* Zn3B2Ge3C2 (space group P-6m2): PBE mass density 5.752 g/cm^3, ⟨d_NN⟩ 2.105 Å, lattice parameter a 3.511 Å, lattice parameter c 12.43 Å, average Zn-site bond length (first coordination sphere) 2.898 Å
* Al2GaAs3 (space group I-4m2, #119): SCAN cell volume per atom 22.8 Å³/atom
* Al8Te2Se3S3 (space group Cm, #8), -1.5% biaxial strain in the (100) plane: r2SCAN+D3(BJ) longest Al–neighbour distance in the first coordination sphere 2.608 Å, lattice strain Δd/d_0 of the (100) planes 0.942 %
* CdZn3O4 (space group Cm): SevenNet-l3i5 (machine-learned potential) softest optical mode frequency at q = 0 (negative if unstable) 64.31 cm⁻¹
* GeZnTe2 (space group I4/mcm, #140): LDA (VWN) theoretical energy band gap 0.00 eV
* ScInAl2O6 (space group R3, #146), +2% biaxial strain in the (10-10) plane: PBEsol ΔE vs. the undeformed cell 7.259 meV/atom, average in-plane stress (tensile positive) 6.037 GPa
* LaRhGe3 (space group I4mm, #107): PBEsol cell volume per atom 19.4 Å³/atom
* HfCl4 (space group P2/c, #13): GW (G0W0@PBE) theoretical smallest direct gap 6.471 eV
* Li2GeO3 (space group Cmc2_1, #36), -0.5% biaxial strain in the (010) plane: rigid-ion Morse (force field) ΔE vs. the undeformed cell 0.224 meV/atom, average in-plane stress (tensile positive) -0.641 GPa
* Si2GeN4 (space group P21/m), +2% uniaxial strain along [010], other dimensions held: PBE+D3(BJ) directional harmonic mean hole mass ⟨1/m_h*⟩⁻¹ 1.103 m_0
* wurtzite SiGe (space group P6_3mc, #186), -2.4% biaxial strain in the (0001) plane: Tersoff (force field) softest optical mode frequency at q = 0 (negative if unstable) 131.9 cm⁻¹
* Cd2ZnSSe2 (space group I-4m2, #119): Stillinger-Weber (force field) cell volume per atom 25.0 Å³/atom
* IrAgCu2 (space group P2/m, #10): PET-OMat-S (machine-learned potential) incompressibility 166 GPa
* VNbS4 (space group P-6m2, #187), -2.4% biaxial strain in the (0001) plane: r²SCAN total magnetic moment per atom 0.16 μB/atom
* L12 Fe3Pd: PBEsol mass density 9.213 g/cm^3, ⟨d_NN⟩ 2.594 Å, lattice parameter a 3.669 Å, mean distance d_avg of the 12 nearest atoms from the Pd site 2.594 Å [experiment: a = 3.818 Å (diffraction)]
* YAgTi2O6 (space group Pmn2_1, #31): SevenNet-0 (machine-learned potential) Voigt–Reuss–Hill shear modulus 49.22 GPa, Young's modulus E in the Hill approximation 132.2 GPa, Poisson's ratio (Voigt–Reuss–Hill average) 0.343, longitudinal sound velocity v_l (polycrystalline) 6.072 km s⁻¹, S-wave velocity of the polycrystalline material 2.969 km s⁻¹, elastic Debye temperature θ_D 439.2 K
* SnSiO4 (space group Pmma, #51), at 6 GPa: HSE06@PBE theoretical smallest direct gap 4.546 eV
* AsSb3Se3Te3 (space group Cm, #8): PBE+D3(BJ) cell volume per atom 28.4 Å³/atom
* In3GaTe4 (space group I422): vdW-DF cell volume per atom 36.6 Å³/atom
* Ti3Bi (space group P6_3/mmc, #194), -1% biaxial strain in the (0001) plane: PBE lattice strain Δd/d_0 of the (0001) planes 0.823 %
* BiTaS2Se2, 2D slab: PBEsol (remark: doubtful) theoretical energy band gap 0.00 eV
* SrPbRu2O6 (space group Amm2, #38), +1.6% biaxial strain in the (001) plane: PBEsol cell volume per atom 12.2 Å³/atom
* SiGe5N8 (space group Pm, #6), +1.5% biaxial strain in the (001) plane: SCAN (remark: doubtful) directional harmonic mean hole mass ⟨1/m_h*⟩⁻¹ 1.463 m_0
* TiCoAl (space group P3m1): PET-OMat-S (machine-learned potential) softest optical mode frequency at q = 0 (negative if unstable) 84.29 cm⁻¹
* SnSe2, 2D slab, +2.4% biaxial strain in its plane: PBE IP 6.24 eV
* TaNbSe5 (space group P1, #1): MACE-MPA-0+D3(BJ) (machine-learned potential) E_form -0.44 eV per atom
* Sm2Co5Ga2 (space group R-3m, #166): PBE cell volume per atom 15.4 Å³/atom
* SnWO5 (space group Pmm2, #25), at 8 GPa: r²SCAN cell volume per atom 13.5 Å³/atom
* ZnSbAsO (space group P4/nmm, #129): SevenNet-0 (machine-learned potential) softest optical mode frequency at q = 0 (negative if unstable) -154.9 cm⁻¹
* WMoSe6 (space group Amm2, #38): PET-MAD-S 1.6 (machine-learned potential) (remark: doubtful: it relaxed to a cell whose proportions differ from the given one's by over 8%; without LO-TO splitting) maximum zone-center phonon frequency (no LO-TO splitting) 279 cm⁻¹
* GeSb2Te4, 2D slab: PBE0@PBE theoretical smallest direct gap 1.568 eV
* InGa3P4 (space group R3m, #160): PBE+D3(BJ) electron effective mass 0.10 m_0